First-principles data

Sb1 Ti5 [No. 65] | r2SCAN+SOC | enthalpy of formation -0.3 eV atom⁻¹
Cu2 Ga1 La2 [No. 127], (101)-oriented surface, 7.0 Å film | DFT (PBEsol) | surface energy per unit area 1.1 J/m^2
VN [I41md], (110) surface, 5.6 Å film | HSE06 hybrid DFT | computed min. direct gap 0.908 eV
Ni1 Ru4 V3 [No. 139], (100)-oriented surface, 6.3 Å film | BEEF-vdW | workfunction 5.0 eV
W3MoS6Se2 [P-6m2], neutral S interstitial, 36-atom cell, from the pure elements | DFT-LDA (remark: doubtful: it includes the strain energy of another functional's geometry) | formation energy E_f 0.5 eV
Ge1 La1 Rh1 [No. 109], (110)-oriented surface, 12.2 Å film | HSE06 hybrid DFT | density of states N(E) averaged over approximately EF ± 0.2 eV 0.513 states/eV per atom
Mg4RhAu2Ag [R-3m], (11-20) surface, 4.5 Å film | r2SCAN meta-GGA | workfunction 3.7 eV
Li2Sn2Se3 [P-1], Ga substituting for Sn, 1 in 10 | DFT-LDA | computed energy of the lowest unoccupied state relative to the highest occupied state 0.000 eV
C3 Co1 N3 Sr3 [No. 176] | r2SCAN meta-GGA | enthalpy of formation -0.8 eV atom⁻¹
HgO (mercury(II) oxide) [No. 154], Cu substitutional on Hg (CuHg), 1 in 12 | r2SCAN+D3(BJ) | computed largest spacing between adjacent energy levels near the Fermi level 1.015 eV | computed energy of the lowest unoccupied state relative to the highest occupied state 1.015 eV; vs experimental value: undoped HgO (Pnma): band gap = 1.9 eV (powder)
Sc2C (discandium carbide) [No. 164], (10-10)-oriented surface, 5.7 Å film | r2SCAN meta-GGA | workfunction 2.8 eV
F3 In2 [No. 12] | DFT (PBEsol) | softest optical mode frequency at q = 0 (negative if unstable) 44.19 cm-1
Au2 Sn2 Sr1 [No. 11], (010)-oriented surface, 9.2 Å film | HSE06 hybrid DFT (remark: doubtful: it includes the strain energy of another functional's geometry) | surface energy per unit area 0.7 J/m^2
Ca2 In1 Zn2 [No. 127], Ag substitutional on In (AgIn), 1 in 6 | r2SCAN+SOC (remark: doubtful: it includes the strain energy of another functional's geometry) | substitutional energy 0.8 eV
Pt4 Ta1 [No. 87], (001)-oriented surface, 11.7 Å film | PET-MAD-S 1.6 (machine-learned potential) | surface energy per unit area 2.4 J/m^2
FeSO4 [Pnma], neutral Li interstitial, 48-atom cell | r2SCAN meta-GGA | largest displacement of a host atom 0.184 Å
Ca1 Y3 [No. 194] | SevenNet-l3i5 (machine-learned potential) | atomic volume 34 Å^3/atom
Ag1 Cu3 [No. 74], (001)-oriented surface, 14.8 Å film | r2SCAN+D3(BJ)-ATM+SOC | workfunction 4.5 eV
Cu1 Ge2 Zr1 [No. 129], Si substitutional on Ge (SiGe) (4-fold site), 1 in 16 | DFT (PBEsol) | substitutional energy -0.1 eV
CdI2 [P-3m1], sheet, 2 layers | HSE03 | computed energy gap 3.2 eV; vs experimental value: bulk CdI2 (phase not stated): band gap = 3.48 eV
Au1 Ca2 Pt1 [No. 225] | r2SCAN meta-GGA | lattice constant a 7.071 Å
Al1 Ga3 In1 P5 [No. 8] | GFN1-xTB (tight binding) | mixing energy relative to In2Ga3P5 and Al2Ga3P5 in the Imm2 structure -45.67 meV per atom
Ag1 Cu1 Hf2 [No. 99] | r2SCAN meta-GGA | density of states N(E) averaged over approximately EF ± 0.4 eV 0.489 states/eV per atom
Ag3AsO4 (silver(I) arsenate) [No. 161], S substitutional on O (SO) (1-fold site), 1 in 16 | DFT (PBEsol) | substitutional energy 0.9 eV
3R-LaCuO2, Ga substitutional on Cu (GaCu), 1 in 8 | r2SCAN meta-GGA | lattice constant a 3.852 Å | cell parameter along the c axis 16.79 Å | ⟨dNN⟩ (dopant site, 2-fold coordination) 1.895 Å | relative change in volume per atom -0.723 %
Au2 Cu1 Ti1 [No. 123], (110)-oriented surface, 8.4 Å film | r2SCAN meta-GGA | magnetic moment 0.3 μB/atom
Ge8 S1 Se2 Te5 [No. 6], neutral Se-on-Te antisite (SeTe) (site 5 of 5), 32-atom cell, from the pure elements | PET-OMat-S (machine-learned potential) | formation energy E_f -0.2 eV
Cu6 In1 O8 [No. 225], Cd substitutional on In (CdIn), 1 in 4 | HSE06 hybrid DFT | substitutional energy 2.2 eV
As4 Br1 K1 O6 [No. 191], Cd substitutional on As (CdAs), 1 in 12 | HSE06 hybrid DFT | computed largest spacing between adjacent energy levels near the Fermi level 4.023 eV | computed energy of the lowest unoccupied state relative to the highest occupied state 0.000 eV
Nb11 Ta1, (001) thin film, about 15 Å thick, with Ti for the outermost Nb | DFT (PBEsol) | workfunction 3.4 eV
Ga1 Ir2 Si1 Sr2 [No. 99], neutral Ir-on-Ga antisite (IrGa), 24-atom cell, from the pure elements | DFT (PBEsol) | formation energy E_f 1.9 eV
Cu1 Fe2 Hf1 Zr1 [No. 9] | DFT-LDA | computed energy gap 0.0 eV